Calculated properties

We ran PBEsol on ZrRuZnIn (#216) and found that its min. optical phonon freq. at Γ (imag. as negative) is 113.7 cm^-1.
When Fr2S3 (#36) is calculated with rMS-RPBEl (remark: doubtful: it relaxed to a cell whose proportions differ from the given one's by over 8%), the average volume per atom is 43.0 A^3/atom.
When Nb6Cu3Ag (Amm2) (-2.25% biaxial strain in the (010) plane, other dimensions held) is calculated with PBEsol, the calculated band gap is 0.00 eV.
We ran r²SCAN on Ba3OS2 (P-3m1) (+0.8% uniaxial strain along [1-100]) and found that its average volume per atom is 28.7 A^3/atom.
We ran PBEsol on orthorhombic LaInO3 (Pnma) (-0.75% uniaxial strain along [100]) and found that its static relative permittivity is 26.4. As measured, unstrained LaInO3 (orthorhombic perovskite, Pnma) has a static permittivity of 23.7 (single crystal).
We ran r²SCAN on PtAu2Zn (#35) and found that its density of states within about 0.4 eV of the Fermi energy is 0.285 states/eV per atom.
We ran HSE06 on CsCl-type RuAl (uniaxial [111] strain of -4.5%, laterally clamped) and found that its density of states within about 0.2 eV of the Fermi energy is 0.598 states/eV per atom, its mean magnitude of the group velocity on the Fermi surface is 6.944 10⁵ m/s, its strain energy E_s is 40.04 meV atom⁻¹ and its applied uniaxial stress (σ > 0 for tension) is -22.97 GPa.
When HgGa2S2Se2 (#5) is calculated with DD-RSH-CAM, the calculated band gap is 2.51 eV.